First-principles data

InGa3Sb3As (P3m1) by r²SCAN (remark: without LO-TO splitting) → highest phonon wavenumber at q = 0 (without LO–TO splitting) 244 cm-1
GaInPoSe2 (Cc, no. 9) by r²SCAN → Voigt–Reuss–Hill shear modulus 13.43 GPa, Young's modulus (Voigt–Reuss–Hill average) 33.05 GPa, polycrystalline Poisson's ratio ν (Hill average) 0.231, polycrystalline P-wave velocity 2.612 km/s, transverse acoustic velocity v_T in polycrystalline form 1.545 km/s
BaLaS2 (C2/m) by HSE06 → theoretical band gap E_g 0.0 eV
Pb2Rb2S3 (C2/m, no. 12) by HSE06 → theoretical band gap E_g 1.9 eV
Ir2Si3 (P-3m1, no. 164) by HSEsol → elastic modulus C33 337.0 GPa, elastic modulus C44 79.21 GPa, polycrystalline Poisson's ratio ν (Hill average) 0.383, polycrystalline P-wave velocity 5.420 km/s, transverse acoustic velocity v_T in polycrystalline form 2.361 km/s, Debye temperature (elastic) 328.3 K
zinc-blende aluminium phosphide, ε_biax = -1% in the (110) plane by OFR2 → strain energy 2.464 meV atom⁻¹, average in-plane stress (tensile positive) -1.817 GPa
PtIn2 (Fm-3m), +2.25% uniaxial strain along [110] by r²SCAN (remark: without LO-TO splitting) → highest phonon wavenumber at q = 0 (without LO–TO splitting) 139 cm-1
Be2HgSe4Zn (I-4, no. 82) by r²SCAN → hole conductivity effective mass (directional harmonic mean) 0.330 m0
Heusler AlCu2Zn by HSEsol → atomic volume 13 Å3/atom
AsBiFr4P4 (Fmm2, no. 42) by r²SCAN → hole conductivity effective mass (directional harmonic mean) 0.741 m0
Hf2S4Se6Sn3 (P3m1, no. 156) by r²SCAN+D3(BJ) (remark: without LO-TO splitting) → highest phonon wavenumber at q = 0 (without LO–TO splitting) 334 cm-1
AuCl6Ti (P-1, no. 2) by r²SCAN+D3(BJ) → calculated density 4.039 g/cm^3, mean nearest-neighbor separation 2.349 Å, unit-cell parameter a 5.850 Å, cell length b 6.375 Å, length of lattice vector c 6.414 Å, average of the 6 shortest interatomic distances from the Ti site 2.353 Å
Ag2MgGeS2Se2 (Fmm2) by HSE06 → theoretical band gap E_g 1.5 eV
Bi3Rb3SSe3Te2 (Cm, no. 8) by PBEsol → theoretical E_g^dir 1.144 eV
AgAlCd2Te4 (I-42m, no. 121), ε_biax = +3% in the (001) plane by LDA → strain energy 7.697 meV atom⁻¹, average in-plane stress (tensile positive) 1.335 GPa
GaIn2Ir2Pd (I4mm, no. 107) by vdW-DF-cx (remark: doubtful: it includes the strain energy of another functional's geometry) → heat of formation -0.2 eV/atom
carbon (R-3m, no. 166) by r²SCAN+rVV10 → atomic volume 9 Å3/atom; vs lab value: C (Fd-3m): volume = 5.67 Å³/atom (293 K, diffraction)
Nb8AsP7 (Cmm2) by PBEsol → DOS within ~0.4 eV of E_F 0.256 states/eV per atom, Voigt–Reuss–Hill shear modulus 114.0 GPa, Young's modulus (Voigt–Reuss–Hill average) 287.4 GPa, polycrystalline Poisson's ratio ν (Hill average) 0.260, polycrystalline P-wave velocity 7.183 km/s, transverse acoustic velocity v_T in polycrystalline form 4.089 km/s
S6ScY3 (Cm, no. 8) by PET-OMAD-S+D3(BJ) (machine-learned potential) → atomic volume 22 Å3/atom
Ga2In3P2Sb3 (C2, no. 5), ε_biax = +1.6% in the (010) plane by r²SCAN → frequency of the lowest Γ-point optical mode (negative values denote imaginary frequencies) 61.96 cm-1
rhombohedral arsenic(III) telluride, -1.5% uniaxial deformation along [0001] by r²SCAN+D3(BJ) → average transverse strain 0.287 %
LaRbSe2 (R-3m, no. 166) by PBEsol → electron effective mass 0.60 m0
NbTaV3 (Cm, no. 8) by HSE06 → atomic volume 15 Å3/atom
CdCu2Se2SnTe2 (Fmm2, no. 42) by BEEF-vdW → heat of formation -0.3 eV/atom
AgGaSSe (I212121, no. 24) by WC → theoretical band gap E_g 0.7 eV; vs lab value: AgGaSSe (alloy, I-42d): band gap = 2.33 eV (nanostructure, UV-vis absorption edge extrapolation)
CdPb3STe3 (R3m, no. 160) by HSE06 → heat of formation -0.5 eV/atom
Ir2PdSi2 (P4/mbm, no. 127), lattice parameters set to Co2PdSi2 values by r²SCAN → DOS within ~0.2 eV of E_F 0.262 states/eV per atom
F4MoN2 (P-1, no. 2), under an applied pressure of 4 GPa by vdW-DF2 → atomic volume 14 Å3/atom
α-quartz germanium oxide, ε_biax = +3% in the (0001) plane, all other strains zero by SG4 → strain energy 4.407 meV atom⁻¹, average in-plane stress (tensile positive) 2.034 GPa
Sc4Zr2In2ON (I4/mmm) by r²SCAN → frequency of the lowest Γ-point optical mode (negative values denote imaginary frequencies) 89.79 cm-1
cuprous sulfide (Pn-3m, no. 224) by PET-MAD-S 1.6 (machine-learned potential) → frequency of the lowest Γ-point optical mode (negative values denote imaginary frequencies) -45.75 cm-1
CuGa2PSe2 (I-4m2, no. 119) by PET-OMat-S (machine-learned potential) → heat of formation -0.4 eV/atom